First-principles data

crystal; symmetry; case; experimental value; functional; remark; result
simple cubic As; -; -; -; AM05; -; average band velocity magnitude at EF 16.85 10⁵ m/s
GeC₃O₈; C2, #5; -; -; GW (G0W0@PBE); -; theoretical minimum direct band gap 7.100 eV
Na₃LiS₄; P3m1, #156; biaxially strained by +2% in the (0001) plane, cell otherwise fixed; -; r2SCAN0; -; theoretical minimum direct band gap 3.383 eV
LiIrSc₂; Fm-3m, #225; -; -; SevenNet-0 (machine-learned potential); -; atomic volume 17.6 A^3/atom
PbSn₃O₄; -; sheet; -; SCAN; doubtful: it includes the strain energy of another functional's geometry; E_f -1.28 eV per atom
HgGaTe₂; R-3m, #166; keeping the InGaTe₂ lattice; -; DFT (PBEsol); -; "average nearest-neighbor distance ⟨dNN⟩ 2.954 Å; ⟨d⟩ from the Hg site to its 6 NNs 3.077 Å"
InAl₃N₄; Cm, #8; ε = +1% along [001], all other strain components zero; -; PBE+D3(BJ); -; electron effective mass 0.24 m0
In₄AlP₃As₂; R3m, #160; biaxial ε∥ = -0.8%, (0001) plane; -; DFT (PBE); doubtful: the gap is so narrow that the bands may be inverted; harmonic mean of the directional hole effective masses 0.093 m0
Au2Zr2MnF14; C2/m; -; -; r2SCAN meta-GGA; -; highest spin magnetic moment among all atomic sites 4.600 μB
HgCdSe₂; P3m1, #156; -; -; MACE-MPA-0 (machine-learned potential); -; lowest optical-branch frequency at the BZ center (negative for an imaginary mode) 28.62 cm⁻¹
Ta₂Nb₂WB₅; R-3m, #166; -; -; PET-OMat-S (machine-learned potential); -; lowest optical-branch frequency at the BZ center (negative for an imaginary mode) 96.11 cm⁻¹
TaGaP; P-62m, #189; uniaxial [0001] strain of +0.5%; -; r2SCAN meta-GGA; -; density of states within about 0.2 eV of the Fermi energy 0.433 states/eV per atom
HgCd₃S₃Se; P3m1, #156; -; -; DFT (PBE); -; atomic volume 27.2 A^3/atom
H₂CdO₂; -; sheet; -; HSE06@PBE; -; E_vac − E_VBM 5.69 eV
Ga3AlO6; Cm; -0.75% uniaxial strain along [001]; -; GFN1-xTB (tight binding); -; atomic volume 11.0 A^3/atom
ZrB₂; P6/mmm, #191; keeping the TaB₂ lattice; unstrained ZrB2 (P6/mmm): shear modulus 225 GPa (298 K, common value for TiB2, ZrB2 and HfB2), Young's modulus 526 GPa (single crystal, 300 K, rectangular parallelepiped resonance), C11 567.8 GPa (single crystal, 300 K), C12 56.9 GPa (single crystal, 300 K), C13 120.5 GPa (single crystal, 300 K), C33 436 GPa (single crystal, 300 K, rectangular parallelepiped resonance); PET-OMat-S (machine-learned potential); -; "isotropic shear modulus μ (Hill approximation) 294.8 GPa; Young's modulus (Voigt–Reuss–Hill average) 691.7 GPa; elastic stiffness c11 704.1 GPa; elastic stiffness c12 102.9 GPa; elastic stiffness c13 233.0 GPa; elastic stiffness c33 633.5 GPa"
rock-salt LiBr; Fm-3m; at 1.5 GPa; LiBr (Fm-3m) at ambient pressure: volume 20.81 Å³/atom (diffraction); SevenNet-0 (machine-learned potential); -; atomic volume 19.8 A^3/atom
Au₂NiFeF₇; Imma, #74; -; -; PBE+U; -; highest spin magnetic moment among all atomic sites 4.420 μB
TaRuCN; P3m1, #156; -; -; WC; -; theoretical band gap Eg 0.00 eV
Ti3WSi4; Pm; -; -; r2SCAN meta-GGA; -; atomic volume 14.5 A^3/atom
MgCd2Zn5Te8; P3m1; -; -; DFT (PBE); -; "ρ_calc 5.254 g/cm3; average nearest-neighbor distance ⟨dNN⟩ 2.709 Å; a 4.450 Å; lattice constant c 29.43 Å; ⟨d⟩ from the Te site to its 4 NNs 2.738 Å"
GaAlNP; P3m1, #156; biaxial ε∥ = -1%, (0001) plane; -; DFT-LDA; -; atomic volume 14.4 A^3/atom
Zr₃SiO₈; P2/m, #10; keeping the Sn₃SiO₈ lattice; -; r2SCAN meta-GGA; -; theoretical minimum direct band gap 3.351 eV
ZrGeO₄; Cmmm, #65; -; -; PW91; -; theoretical minimum direct band gap 1.327 eV